Calculations on MnPd2O6 (P2/m) with the learned potential PET-OMATPES, at its own relaxed structure and not DFT's yield a V0 (MLIP-relaxed structure) of 10.89 Å^3/atom, a formation energy from a machine learning potential at its own optimized geometries of -0.916 eV atom⁻¹ and a ΔE_MLIP vs. competing phases (all phases MLIP-relaxed) of 27 meV per atom. Calculations on MnPaH8 (Amm2, #38) with the learned potential PET-OMATPES, at its own relaxed structure and not DFT's yield a V0 (MLIP-relaxed structure) of 6.61 Å^3/atom, a formation energy from a machine learning potential at its own optimized geometries of -0.148 eV atom⁻¹ and a ΔE_MLIP vs. competing phases (all phases MLIP-relaxed) of 77 meV per atom. Calculations on V2Os2Sr3O12 (P4/mmm, #123) with the learned potential PET-OMATPES, at its own relaxed structure and not DFT's yield a V0 (MLIP-relaxed structure) of 12.06 Å^3/atom, a formation energy from a machine learning potential at its own optimized geometries of -2.304 eV atom⁻¹ and a ΔE_MLIP vs. competing phases (all phases MLIP-relaxed) of 111 meV per atom. With the learned potential PET-MAD, at its own relaxed structure and not DFT's, we obtain for OsNa2P (P4/nmm, #129) a V0 (MLIP-relaxed structure) of 23.28 Å^3/atom, a formation energy from a machine learning potential at its own optimized geometries of -0.303 eV atom⁻¹ and a ΔE_MLIP vs. competing phases (all phases MLIP-relaxed) of 103 meV per atom. Calculations on IrRe3Hf9Si (P6_3/mmc, #194) with the learned potential PET-MAD, at its own relaxed structure and not DFT's yield a V0 (MLIP-relaxed structure) of 19.16 Å^3/atom, a formation energy from a machine learning potential at its own optimized geometries of -0.498 eV atom⁻¹ and a ΔE_MLIP vs. competing phases (all phases MLIP-relaxed) of 49 meV per atom. With the learned potential PET-OMat, at its own relaxed structure and not DFT's, we obtain for Tm5CuBi2 (I4/mcm) a V0 (MLIP-relaxed structure) of 26.83 Å^3/atom, a formation energy from a machine learning potential at its own optimized geometries of -0.432 eV atom⁻¹ and a ΔE_MLIP vs. competing phases (all phases MLIP-relaxed) of 36 meV per atom. With the learned potential PET-OMATPES, at its own relaxed structure and not DFT's, we obtain for Co3Rb2As2O9 (P321, #150) a V0 (MLIP-relaxed structure) of 15.50 Å^3/atom, a formation energy from a machine learning potential at its own optimized geometries of -1.380 eV atom⁻¹ and a ΔE_MLIP vs. competing phases (all phases MLIP-relaxed) of 135 meV per atom. Calculations on PaYN3 (P2_1/c, #14) with the learned potential PET-MAD, at its own relaxed structure and not DFT's yield a V0 (MLIP-relaxed structure) of 13.86 Å^3/atom, a formation energy from a machine learning potential at its own optimized geometries of -1.803 eV atom⁻¹ and a ΔE_MLIP vs. competing phases (all phases MLIP-relaxed) of 134 meV per atom. With the learned potential PET-OMATPES, at its own relaxed structure and not DFT's, we obtain for GdO2H (Pmn21) a V0 (MLIP-relaxed structure) of 12.07 Å^3/atom, a formation energy from a machine learning potential at its own optimized geometries of -2.730 eV atom⁻¹ and a ΔE_MLIP vs. competing phases (all phases MLIP-relaxed) of 52 meV per atom. With the learned potential PET-MAD, at its own relaxed structure and not DFT's, we obtain for TaKS3 (P6_3mc, #186) a V0 (MLIP-relaxed structure) of 25.28 Å^3/atom, a formation energy from a machine learning potential at its own optimized geometries of -1.289 eV atom⁻¹ and a ΔE_MLIP vs. competing phases (all phases MLIP-relaxed) of 26 meV per atom. With the learned potential PET-MAD, at its own relaxed structure and not DFT's, we obtain for ZnBeZr (Immm, #71) a V0 (MLIP-relaxed structure) of 15.27 Å^3/atom, a formation energy from a machine learning potential at its own optimized geometries of -0.287 eV atom⁻¹ and a ΔE_MLIP vs. competing phases (all phases MLIP-relaxed) of 25 meV per atom. Calculations on PbRbCl3 (I4mm, #107) with the learned potential PET-MAD, at its own relaxed structure and not DFT's yield a V0 (MLIP-relaxed structure) of 29.10 Å^3/atom, a formation energy from a machine learning potential at its own optimized geometries of -1.623 eV atom⁻¹ and a ΔE_MLIP vs. competing phases (all phases MLIP-relaxed) of 145 meV per atom. With the learned potential PET-OMATPES, at its own relaxed structure and not DFT's, we obtain for EuBO3 (P2_1, #4) a V0 (MLIP-relaxed structure) of 11.05 Å^3/atom, a formation energy from a machine learning potential at its own optimized geometries of -2.953 eV atom⁻¹ and a ΔE_MLIP vs. competing phases (all phases MLIP-relaxed) of 83 meV per atom. Experiment gives EuBO3 (P-1) a volume of 11.64 Å³/atom (diffraction). Calculations on Sn3Ni2KAs2 (P-6m2, #187) with the learned potential PET-OMATPES, at its own relaxed structure and not DFT's yield a V0 (MLIP-relaxed structure) of 22.44 Å^3/atom, a formation energy from a machine learning potential at its own optimized geometries of -0.246 eV atom⁻¹ and a ΔE_MLIP vs. competing phases (all phases MLIP-relaxed) of 92 meV per atom. With the learned potential PET-OMATPES, at its own relaxed structure and not DFT's, we obtain for CoSr3O4Cl2 (R3, #146) a V0 (MLIP-relaxed structure) of 18.93 Å^3/atom, a formation energy from a machine learning potential at its own optimized geometries of -2.344 eV atom⁻¹ and a ΔE_MLIP vs. competing phases (all phases MLIP-relaxed) of 123 meV per atom. With the learned potential PET-MAD, at its own relaxed structure and not DFT's, we obtain for Pa2CuO6 (Cmce, #64) a V0 (MLIP-relaxed structure) of 12.31 Å^3/atom, a formation energy from a machine learning potential at its own optimized geometries of -3.160 eV atom⁻¹ and a ΔE_MLIP vs. competing phases (all phases MLIP-relaxed) of 8 meV per atom.